DFT results

Task: estimate the mBEEF result for hexagonal delafossite CuScO₂ (applied [0001]–[112̄0] shear of +3.38%).
Answer: theoretical minimum direct band gap 2.715 eV
Experimentally, unstrained CuScO2 (3-layer polytype, R-3m) has an optical gap of 3.88 eV (powder, UV-vis absorption spectra).

Task: estimate the GGA-PBEsol result for NaCl-type cadmium(II) sulfide (+1% (110) biaxial strain).
Answer: volume per atom 20 Å³ per atom
Experimentally, unstrained CdS (F-43m) has a volume of 24.81 Å³/atom (diffraction).